| crystal | space group | case | method | remark | result | experiment |
|---|---|---|---|---|---|---|
| zincblende boron phosphide | F-43m | - | AM05 | - | calculated smallest direct gap 3.341 eV | BP (F-43m): smallest direct gap = 4.25 eV (film, photo- and electroreflectance) |
| CaCu$_2$In | Pmma | - | r2SCAN | - | density of states within about 0.4 eV of the Fermi level 0.397 states/eV per atom | - |
| C15 NbCr$_2$ | Fd-3m | biaxially strained by +0.5% in the (001) plane | PBEsol | - | volume 13.6 Å³/atom | unstrained NbCr2 (Fd-3m): volume = 14.13 Å³/atom (diffraction) |
| Hg$_2$GaAl | C2/m | - | r2SCAN | - | lowest optical phonon at the zone centre (negative if imaginary) 34.37 cm⁻¹ | - |
| Cd$_2$ZnSeTe$_2$ | P3m1 | - | PET-OMAD-S (machine-learned potential) | - | volume 30.0 Å³/atom | - |
| aluminum antimonide | P4$_2$/mnm | -1.5% strain along [110], no Poisson relaxation | SCAN+rVV10 | - | energy relative to the unstrained cell 1.700 meV/atom; uniaxial stress, positive in tension -1.160 GPa | - |
| Ag$_2$ZnSiTe$_4$ | I-4 | - | r2SCAN | - | lowest optical phonon at the zone centre (negative if imaginary) 28.00 cm⁻¹ | - |
| CdAl$_4$As$_4$Se | R3m | using the CdAl$_4$As$_4$S cell parameters | r2SCAN | - | mean distance to the nearest neighbour 2.443 Å; mean distance from the Se site to its 4 nearest neighbours 2.563 Å | - |
| LaInTe$_2$ | R3m | +2% strain along [11-20], no Poisson relaxation | LDA | - | calculated smallest direct gap 1.161 eV | - |
| VIrCo | P63/mmc | -0.75% biaxial strain in the (0001) plane | LDA | - | density of states within about 0.2 eV of the Fermi level 0.714 states/eV per atom; energy relative to the unstrained cell 3.325 meV/atom; mean in-plane stress, positive in tension -5.453 GPa | - |
| MgZrAuPd | F-43m | - | r2SCAN | - | density of states within about 0.2 eV of the Fermi level 0.642 states/eV per atom; mean Fermi velocity 5.277 10⁵ m/s | - |
| NaC$_2$S$_2$ | C2/m | - | GW (G0W0@PBEsol) | - | calculated smallest direct gap 2.783 eV | - |
| In2ZnSnN4 | Pm | - | HSEsol | - | calculated smallest direct gap 0.533 eV | - |
| ScPtP | F-43m | - | MACE-MPA-0 (machine-learned potential) | - | longitudinal speed of sound in a polycrystal 4.846 km/s; transverse speed of sound in a polycrystal 2.111 km/s; elastic Debye temperature 271.7 K | - |
| hexagonal LiO | P63/mmc | -1% biaxial strain in the (11-20) plane | HSE06 | - | calculated smallest direct gap 4.513 eV | unstrained LiO (P63/mmc): optical gap = 3.0 eV (powder, 295 K, UV/Vis diffuse reflectance) |
| Ti$_3$Mn$_2$Fe | P4/mmm | biaxially strained by -1.5% in the (001) plane | PBEsol | - | volume 12.4 Å³/atom | - |
| KNaLiSb | R3m | - | PBEsol on HSE06 bands with spin–orbit coupling | - | electron mobility at 300 K (mean over directions) 380.3 cm²/(V s); electron mobility at 300 K (in the basal plane) 392.6 cm²/(V s); electron mobility at 300 K (along c) 355.7 cm²/(V s); hole mobility at 300 K (mean over directions) 37.31 cm²/(V s); hole mobility at 300 K (in the basal plane) 55.45 cm²/(V s); hole mobility at 300 K (along c) 1.033 cm²/(V s) | - |
| Sc2Co3Ga | R-3m | - | PBEsol | - | volume 13.6 Å³/atom | - |
| ScPt2Zn | Fmmm | - | HSE06 | - | volume 15.7 Å³/atom | - |
| SrYAl2Ga2 | Imm2 | - | PBEsol | - | bulk modulus 66 GPa | - |
| Si$_6$GeCSn$_4$ | C2 | biaxially strained by +2.4% in the (001) plane | r2SCAN | - | lattice constant a 5.786 Å; lattice constant b 17.49 Å; lattice constant c 5.534 Å; density 4.318 g/cm³; mean distance to the nearest neighbour 2.324 Å; shortest distance from Sn to its first shell of neighbours 2.305 Å | - |
| CuZrSe$_2$ | P-3m1 | - | PBEsol | - | density of states within about 0.2 eV of the Fermi level 0.428 states/eV per atom; mean Fermi velocity 5.202 10⁵ m/s; Drude plasma energy (mean over directions) 4.289 eV; Drude plasma energy (in the basal plane) 5.056 eV; Drude plasma energy (along c) 2.016 eV; resistivity times mean free path, ρλ (mean over directions) 15.24 10⁻¹⁶ Ω m² | - |
| Mn$_2$AlSi$_2$ | P-3m1 | - | PBEsol | not the ground state | density of states within about 0.2 eV of the Fermi level 0.759 states/eV per atom; spin polarisation near the Fermi level -29.09 %; shear modulus (Hill average) 47.36 GPa; Young's modulus (Hill average) 125.5 GPa; elastic constant C11 187.7 GPa; elastic constant C12 81.53 GPa | - |
| TiNiPd2 | P4/mmm | - | HISS | - | density of states within about 0.4 eV of the Fermi level 0.452 states/eV per atom; energy of mixing from TiNi3 and TiPd3 in the Pm-3m structure 43.31 meV/atom | - |
| SrBiSe$_3$ | C2/m | - | WC | - | calculated smallest direct gap 1.246 eV | - |
| CdYAsSe | R3m | - | vdW-DF-cx | - | elastic Debye temperature 128.6 K | - |
| Ba2LaNbO6 | C2/m | -1% uniaxial strain along [010] | DD-RSH-CAM+SOC | - | calculated band gap 5.78 eV | - |
| Ca$_6$SnO$_8$ | Fm-3m | pressurized to 3 GPa | TPSSh | - | calculated smallest direct gap 4.564 eV | - |
| Cs$_2$KSc$_3$Te$_6$ | C2/m | - | PBEsol | - | transverse speed of sound in a polycrystal 1.934 km/s; elastic Debye temperature 198.3 K | - |
| W$_2$S$_3$O$_3$ | C2/m | - | PBEsol | - | bulk modulus 46 GPa | - |
| SrMg$_2$Ti$_2$O$_7$ | Imm2 | pressurized to 8 GPa | r²SCAN+rVV10 | - | volume 10.5 Å³/atom | - |
| Cd$_3$Zn$_2$Se$_4$Te | Imm2 | - | PBEsol | doubtful: the gap is so narrow that the bands may be inverted | mean electron effective mass 0.06 m_e | - |